How well do first-principles methods describe NaBa3NbO6 (R-3c)?

### Lattice constant c
| source | value | notes |
|---|---|---|
| r2SCAN | 11.92 Å | calculated |
| experiment | 11.953 Å | Guinier-Simon X-ray powder diffraction |

### Lattice constant a
| source | value | notes |
|---|---|---|
| r2SCAN | 10.3 Å | calculated |
| experiment | 10.266 Å | Guinier-Simon X-ray powder diffraction |